DFT results

When rhombohedral BaTiO3 (R3m) (+1.5% uniaxial strain along [0001]) is calculated with SevenNet-0 (machine-learned potential), the average volume per atom is 13.7 Å³ per atom. In experiments on unstrained BaTiO3 (R3m), the volume is 12.84 Å³/atom (diffraction).